Formula	Symmetry	Case	Functional	Remark	Result	experimental value
cubic AlSb	-	-	PW91	-	theoretical lowest direct band-gap energy E$_{dir}$ 1.292 eV	smallest direct gap = 2.2 eV
V$_{2}$Te$_{3}$	#148	under biaxial strain of -2% in the (0001) plane	optB86b-vdW	-	density of states N(E) averaged over approximately E$_{F}$ ± 0.2 eV 1.095 states/eV per atom; spin polarization around the Fermi energy 76.36 %; largest atomic spin magnetic moment 1.966 Bohr magnetons	-
h-BN	-	+1% strain applied along the [11$\bar{2}$0] axis	GFN1-xTB (tight binding)	-	cell volume per atom 9 Å3/atom	unstrained BN (P63/mmc): volume = 9.04 Å³/atom (diffraction)
fluorite-type CoSi$_{2}$	-	under 12 GPa	PBE	-	lowest q = 0 optical phonon frequency ν$_{opt}$ (minus sign if imaginary) 364.3 cm⁻¹	-
MoNbS4	Cmmm	-	SCAN	doubtful: it includes the strain energy of another functional's geometry	formation enthalpy -0.8 eV atom⁻¹	-
Ba$_{2}$SnTiO$_{6}$	#38	uniaxially strained by +1.5% along [001], zero transverse strain	PBE	-	m$_{e}$* 0.45 m_0	-
Ti	P6/mmm	+0.5% uniaxial strain along [11-20]	GFN1-xTB (tight binding)	-	cell volume per atom 18 Å3/atom	unstrained Ti (P63/mmc): volume = 17.66 Å³/atom (diffraction)
In$_{4}$P$_{3}$As	#38	-	GW (G0W0@PBEsol)	-	theoretical band-gap energy 0.8 eV	-
MgLa$_{2}$O$_{4}$	#139	-	r2SCAN	-	cell volume per atom 14 Å3/atom	-
Li2TaNbO6	P4/mmm	-	PBEsol	-	cell volume per atom 12 Å3/atom	-
Ge$_{2}$Si$_{3}$C$_{5}$	#156	under biaxial strain of -1.5% in the (0001) plane	HSE06@PBE	-	theoretical lowest direct band-gap energy E$_{dir}$ 4.241 eV	-
WSSe	#187	-	r2SCAN	-	m$_{e}$* 0.44 m_0	-
Pb$_{2}$AlTaO$_{6}$	#123	under biaxial strain of -1% in the (001) plane	PBEsol	doubtful	m$_{e}$* 0.42 m_0	-
Mo4Se7Te	Pm	+1.5% biaxial strain in the (001) plane	r²SCAN+rVV10	-	theoretical lowest direct band-gap energy E$_{dir}$ 1.157 eV	-
NaSbOSe	R3m	-	PBE+U	-	theoretical lowest direct band-gap energy E$_{dir}$ 1.800 eV	-
Sn$_{8}$S$_{3}$Se$_{5}$	#12	-	PET-MAD-S 1.6 (machine-learned potential)	-	formation enthalpy -0.4 eV atom⁻¹	-
MoReS$_{4}$	#187	-	LDA	doubtful: it includes the strain energy of another functional's geometry	formation enthalpy -0.7 eV atom⁻¹	-
WMoO6	P4/n	+1.2% biaxial strain in the (001) plane	PET-MAD-S 1.6 (machine-learned potential)	-	strain energy 1.970 meV/atom; half-trace of the in-plane stress tensor (compression negative) 1.757 GPa	-
InAl$_{2}$GaSe$_{6}$	-	two-dimensional (2D) nanosheet, +3.6% equibiaxial in-plane strain	optB88-vdW	-	direction-averaged hole mass m$_{h}$ (harmonic mean) 0.632 m_0	-
O6RuSnSr2	C2/m	-	r2SCAN	-	density of states N(E) averaged over approximately E$_{F}$ ± 0.2 eV 0.430 states/eV per atom; spin polarization around the Fermi energy -100 %; largest atomic spin magnetic moment 1.476 Bohr magnetons	-
GeCoSi	#216	-	PBEsol	-	elastic stiffness constant C$_{44}$ 60.74 GPa; free-carrier plasma energy averaged over all directions 6.181 eV; product of resistivity and electron mean free path, averaged over directions 8.755 10⁻¹⁶ Ω m²; ν (Hill average) 0.349; longitudinal sound velocity v$_{l}$ (polycrystalline) 5.869 km/s; v$_{t}$ (polycrystal) 2.823 km/s	-
CoRh	#123	under 3 GPa	RPBE	-	density of states N(E) averaged over approximately E$_{F}$ ± 0.2 eV 1.272 states/eV per atom; spin polarization around the Fermi energy -30.60 %; largest atomic spin magnetic moment 1.786 Bohr magnetons	-
Zr$_{4}$WSi$_{5}$	#166	-	PET-MAD-S 1.6 (machine-learned potential)	-	formation enthalpy -0.5 eV atom⁻¹	-
ScGe$_{2}$SbSe$_{5}$	#156	-	rev-vdW-DF2	-	cell volume per atom 24 Å3/atom	-
BeZnO$_{2}$	#31	under biaxial strain of -1% in the (001) plane	PBE	-	theoretical band-gap energy 2.3 eV	-
InAlPSb	#156	-	PET-MAD-S 1.6 (machine-learned potential)	-	formation enthalpy -0.3 eV atom⁻¹	-
MgZnSe$_{2}$	#186	-	PBE	-	direction-averaged hole mass m$_{h}$ (harmonic mean) 0.339 m_0; Hill shear modulus 20.14 GPa; Young's modulus (Voigt–Reuss–Hill average) 53.29 GPa; elastic stiffness constant C$_{11}$ 78.74 GPa; elastic stiffness constant C$_{12}$ 38.96 GPa	-
InGa$_{2}$AlO$_{6}$	#146	+0.5% strain applied along the [1$\bar{1}$00] axis	SCAN	doubtful	direction-averaged hole mass m$_{h}$ (harmonic mean) 2.674 m_0	-
SnS$_{2}$	#227	uniaxially strained by +2% along [110], zero transverse strain	PBEsol	doubtful	ε$_{s}$ 14	unstrained SnS2 (P-3m1): static permittivity = 6.2 (along c, infrared reflectivity)
GeZrO$_{4}$	#65	+2% strain applied along the [010] axis	WC	-	theoretical band-gap energy 1.2 eV	-
C	-	two-dimensional (2D) nanosheet, +1% equibiaxial in-plane strain	LDA	-	electron work function 4.6 eV	-
NbSnC$_{2}$	#115	-	MACE-MPA-0 (machine-learned potential)	-	incompressibility 88 GPa	-